Simulation summary

crystal & symmetry & case & functional & remark & result & measured \\
\hline
Fe3Co2 & Fmmm & - & PET-OMat-S (machine-learned potential) & - & lowest optical-branch frequency at the BZ center (negative for an imaginary mode) 40.14 cm^-1 & - \\
HfSiO4 & C2 & - & HSE06@PBE & - & theoretical smallest valence-to-conduction band gap at the same k-point 6.221 eV & - \\
HfSc3N4 & Pm-3m & ε_[001] = +1.5%, uniaxial & GGA-PBE & without LO-TO splitting & highest phonon wavenumber at q = 0 (without LO–TO splitting) 526 cm^-1 & - \\
Fe4N (tetrairon nitride) & P-43m & - & revPBE & - & average DOS within approximately ±0.2 eV of the Fermi level 1.181 states/eV per atom & - \\
TiSi (titanium monosilicide) & Cmmm & +2.25% biaxial strain parallel to (001) & GGA-PBEsol & - & lowest optical-branch frequency at the BZ center (negative for an imaginary mode) 142.6 cm^-1 & - \\
TiSn2SSe5 & P3m1 & - & r2SCAN+D3(BJ) & doubtful: the gap is so narrow that the bands may be inverted & hole effective mass mh* harmonically averaged over directions 0.183 m_0 & - \\
ordered ZnSe0.5Te0.5 & P3m1 & -1% biaxial strain parallel to (11-20) & PBE+D3 & - & cell volume per atom 26.1 Å³ per atom & - \\
BaCaNb2O6 & P4/mmm & - & GGA-PBEsol & - & cell volume per atom 13.0 Å³ per atom & - \\
ScBa2BiO6 & P4/mmm & ordered P4/mmm structure with 67% unlike-atom pairs & GGA-PBEsol & - & configurational energy relative to the ordered P4/mmm structure containing 33% unlike pairs -21.21 meV atom⁻¹ & - \\
ordered W0.75Mo0.25O2 & P-6m2 & - & rVV10 & - & bulk modulus B0 110 GPa & - \\
La2YLuO6 & Pm & - & MACE-MPA-0 (machine-learned potential) & without LO-TO splitting & highest phonon wavenumber at q = 0 (without LO–TO splitting) 507 cm^-1 & - \\
ZnSiO3 (zinc metasilicate) & R32 & ε_[11-20] = +4.5%, uniaxial & GGA-PBEsol & - & CBM effective mass 0.31 m_0 & - \\
LuGa2AlO6 & Cm & -3% biaxial strain parallel to (001) & PBE+D3(BJ) & - & E_strain 17.71 meV atom⁻¹; average in-plane stress (tensile positive) -7.673 GPa & - \\
Fe2CoPd & Cmcm & - & GGA-PBE & - & average DOS within approximately ±0.2 eV of the Fermi level 0.707 states/eV per atom; spin polarization ratio near the Fermi energy -58.29 %; maximum site-projected spin moment 2.728 Bohr magnetons & - \\
LiNbCl6 (lithium hexachloroniobate) & - & two-dimensional crystal & r²SCAN & - & hole effective mass mh* harmonically averaged over directions 2.235 m_0 & - \\
KAgBr2 & P-3m1 & with the lattice vectors of KAgCl2 & LDA & - & CBM effective mass 0.25 m_0 & - \\
BN (boron nitride) & P-6m2 & +1.5% biaxial strain parallel to (0001) & GFN1-xTB (tight binding) & doubtful & CBM effective mass 1.55 m_0 & - \\
AlBP2 & - & two-dimensional crystal & LDA & - & lowest optical-branch frequency at the BZ center (negative for an imaginary mode) -75.14 cm^-1 & - \\
HfMnP & P4/nmm & - & PET-OMat-S (machine-learned potential) & - & Voigt–Reuss–Hill shear modulus 118.4 GPa; E_VRH 295.2 GPa; elastic modulus C11 315.5 GPa; elastic modulus C12 172.8 GPa; elastic modulus C13 104.1 GPa; elastic modulus C33 354.9 GPa & - \\
ordered Sc0.75Al0.25N & R-3m & ε_[11-20] = -2%, uniaxial & PET-OMAD-S (machine-learned potential) & - & E_strain 5.207 meV atom⁻¹; uniaxial normal stress (compression negative) -8.109 GPa & - \\
LiLaCdAs2 & Pmmm & P = 5 GPa & vdW-DF-C09 & - & average DOS within approximately ±0.2 eV of the Fermi level 0.256 states/eV per atom & - \\
Zn7Se2Te5 & R3m & - & GGA-PBE & - & ΔHf -0.51 eV atom⁻¹ & - \\
Ge5Si6C5 & Cm & - & GFN1-xTB (tight binding) & - & average DOS within approximately ±0.4 eV of the Fermi level 0.128 states/eV per atom & - \\
Cs2RhCl3I3 & R3m & - & PW91 & - & average DOS within approximately ±0.2 eV of the Fermi level 1.000 states/eV per atom; spin polarization ratio near the Fermi energy -64.25 %; maximum site-projected spin moment 0.413 Bohr magnetons & - \\
rhombohedral cesium germanium bromide & - & +2.25% [0001]/[11-20] shear strain & GGA-PBEsol & - & hole effective mass mh* harmonically averaged over directions 0.052 m_0; E_strain 0.598 meV atom⁻¹; τ 0.256 GPa & - \\
MoReS2Se2 & - & two-dimensional crystal & rSCAN & doubtful & electron work function 4.88 eV & - \\
RhIrO4 & Cmmm & +3.38% shear strain between [100] and [001] & RPBE+SOC & - & theoretical band-gap energy 0.00 eV & - \\
tetragonal BaTiO3 & P4mm & +2% uniaxial strain along [100], other dimensions held & SevenNet-l3i5 (machine-learned potential) & - & lowest optical-branch frequency at the BZ center (negative for an imaginary mode) -242.0 cm^-1 & - \\
CsGaS2-mC16 & C2/c & - & GGA-PBE & - & lattice parameter a 7.732 Å; cell length b 12.39 Å; lattice constant c 6.006 Å; theoretical density 3.342 g/cc; average nearest-neighbor distance 2.675 Å; β (conventional cell) 112.9 deg & a = 10.622, b = 10.616, c = 16.17 Å (powder, X-ray diffraction, on the paper's own axes) \\
CGeSi4 & Imm2 & ε_[100] = +1.5%, uniaxial & GFN1-xTB (tight binding) & - & average DOS within approximately ±0.2 eV of the Fermi level 0.038 states/eV per atom; E_strain 1.924 meV atom⁻¹; uniaxial normal stress (compression negative) 2.298 GPa & - \\
YNi4B & P6/mmm & ε_[11-20] = +3%, uniaxial & GGA-PBEsol & - & average DOS within approximately ±0.4 eV of the Fermi level 0.578 states/eV per atom; E_strain 7.054 meV atom⁻¹; uniaxial normal stress (compression negative) 6.249 GPa & - \\
ordered HgS0.25Te0.75 & Pmm2 & - & GGA-PBEsol & - & cell volume per atom 32.1 Å³ per atom & - \\